Q: What does PET-OMAD-S (machine-learned potential) give for GePt3S4 [No. 47]?
A: The compression modulus is 85 GPa.

Task: estimate the PW91 result for WZ indium arsenide.
Answer: compression modulus 49 GPa
As measured, InAs (F-43m) has a bulk modulus of 58 GPa.